With rev-vdW-DF2, we obtain for a sheet of InAlSeTe (P3m1) (1 layer) an average nearest-neighbor distance of 2.678 Å, a thickness between the outermost atoms of 5.266 Å and a lattice parameter a of 4.063 Å. With rev-vdW-DF2, we obtain for an ilmenite-type LiNbO$_3$(10-11) slab (R-3) (13.0 Å film) a calculated band-gap energy of 3.6 eV. In experiments on bulk LiNbO3 (R3c), the band gap is 4.0 eV (approximate). Calculations on a WC-type TaN(11-20) slab (7.3 Å film) with optB86b-vdW yield a density of states within about 0.2 eV of the Fermi energy of 0.531 states/eV per atom. With GGA-PBE, we obtain for a Sr$_2$N(11-20) slab (R-3m) (9.5 Å film) a calculated band-gap energy of 0.0 eV. Calculations on a neutral V$_\text{Zn}$ center (7-fold site) in NaScZn$_4$As$_4$ (P-1) (30-atom cell) with LDA yield a calculated highest occupied to lowest unoccupied eigenvalue gap of 0.000 eV. With CHGNet 0.3.0 (machine-learned potential), we obtain for VSnO$_4$ (I4$_1$md) a highest zone-center phonon frequency of the computed cell of 662.4 cm^-1 and a mixing energy relative to VO$_2$ and SnO$_2$ in the P42/mnm structure of -10.57 meV per atom. Calculations on YB2C2 (P4/mbm) with PET-MAD-S 1.6 (machine-learned potential) yield an elastic modulus C$_{44}$ of 73.65 GPa, an isotropic Poisson ratio (VRH) of 0.255, a longitudinal sound speed in the polycrystalline material of 8.579 km/s, a transverse elastic wave velocity in the polycrystal of 4.919 km/s and an elastic Debye temperature θ$_D$ of 745.6 K. Experimentally, YB2C2 (P4/mbm) has a Debye temperature of 680 K (polycrystal, calorimetric, T^3 term of the heat capacity). With r²SCAN, we obtain for the (010) facet of scotlandite (PbSO$_3$) (10.8 Å film) a surface energy of 0.4 J/m^2. With GGA-PBEsol, we obtain for a VS$_2$(100) slab (P4$_2$/mnm) (17.0 Å film) a vacuum work function of 5.8 eV. With PET-MAD-S 1.6 (machine-learned potential), we obtain for Ga2PAs (P3m1) a heat of formation of -0.5 eV per atom. With GGA-PBE, we obtain for TiO2 (P3121) a highest zone-center phonon frequency of the computed cell of 953.6 cm^-1. With GGA-PBEsol, we obtain for ordered HgTe$_{0.25}$Se$_{0.75}$ (P-43m) a bulk modulus of 49 GPa. With rVV10, we obtain for ThOs2Si2 (I4/mmm) a density of states within about 0.4 eV of the Fermi energy of 0.483 states/eV per atom. Calculations on a Cl$_\text{C}$ center in Zr$_2$CS MAX phase (1 in 8) with r²SCAN yield a density of states within about 0.4 eV of the Fermi energy of 0.353 states/eV per atom. With LDA, we obtain for a MnZnS$_2$(110) slab (P4/mmm) (4.9 Å film) a density of states within about 0.2 eV of the Fermi energy of 0.347 states/eV per atom, a spin polarization near the Fermi level of -29.63 % and a maximum local spin moment of 3.826 μB. Calculations on a free-standing 2D crystal of CdCl2-type CoCl$_2$ (1 layer) with rev-vdW-DF2 yield an IP of 6.4 eV. With AM05, we obtain for Ti$_2$NbRu$_4$Al (R-3m) a density of states within about 0.4 eV of the Fermi energy of 0.240 states/eV per atom. With LDA, we obtain for an InGaO$_3$(0001) slab (R-3) (14.0 Å film) a calculated band-gap energy of 1.8 eV. As measured, bulk InGaO3 (β-Ga2O3 type, C2/m) has a band gap of 3.3 eV (approximate). Calculations on a neutral C$_\text{Ge}$ center in Si$_3$CGe$_2$ (I-4m2) (30-atom cell, from the pure elements) with GGA-PBE (remark: doubtful: it includes the strain energy of another functional's geometry) yield an E$_f$ of -0.7 eV. Calculations on LaIrSi$_3$ (I4mm) with GGA-PBE yield a lattice parameter a of 4.304 Å and a cell length c of 9.900 Å. In experiments on it, a = 4.278, c = 9.831 Å (BaNiSn3-type tetragonal, 300 K, powder neutron diffraction). With PET-MAD-S 1.6 (machine-learned potential), we obtain for a neutral Ti$_\text{i}$ center in Ti$_3$Ag (P6$_3$/mmc) (24-atom cell, Ag-rich) an E$_f$ of 0.4 eV. Calculations on the (11-20) surface of ZnSiPAs (R3m) (5.7 Å film) with WC yield a vacuum work function of 5.3 eV. Calculations on an ordered ZnSe$_{0.5}$Te$_{0.5}$(11-20) slab (P3m1) (4.1 Å film) with WC (remark: doubtful: it includes the strain energy of another functional's geometry) yield a surface energy of 0.3 J/m^2. Calculations on the (11-20) surface of Li3AgPCl (R3m) (10.6 Å film) with HSE06@PBE yield a calculated direct gap E$_g$,dir of 2.375 eV. Calculations on W$_4$S$_3$Se$_4$Te (Cm) with GFN1-xTB (tight binding) (remark: doubtful: it relaxed to a cell whose proportions differ from the given one's by over 8%) yield a V/N of 18 Å^3/atom. With GGA-PBE, we obtain for a Pd$_5$Cu$_2$(100) slab (C2/m) (16.4 Å film) an average nearest-neighbor distance of 2.643 Å, a slab thickness d between the centres of the outermost atoms of 15.27 Å and a smallest interatomic separation of 2.608 Å. Calculations on HfTiCSi (Pmn21) with GGA-PBEsol yield a lattice parameter a of 3.040 Å, a unit cell dimension b of 6.955 Å and a cell length c of 5.093 Å. Calculations on a body-centered cubic Li(110) slab (12.1 Å film) with GGA-PBEsol yield a vacuum work function of 3.3 eV. In the lab, Li (Im-3m) shows a work function of 2.93 eV. With MACE-MPA-0 (machine-learned potential), we obtain for CoNiCu$_2$ (Pmmm) a bulk modulus of 157 GPa. Calculations on the (010) surface of Na2CdSnSe4 (C2/m) (8.0 Å film) with revPBE yield an electron affinity (EA) of 3.8 eV. Calculations on an alpha-Co(0001) slab (P6$_3$/mmc) (5.9 Å film) with GGA-PBEsol yield a vacuum work function of 5.2 eV. Experimentally, the (0001) surface of Co (P63/mmc) has a work function of 5.1 eV (hcp, (0001) face, 300 K, photoemission). With LDA, we obtain for an ordered ZnS$_{0.5}$Se$_{0.5}$(11-20) slab (R3m) (3.9 Å film) an IP of 6.0 eV.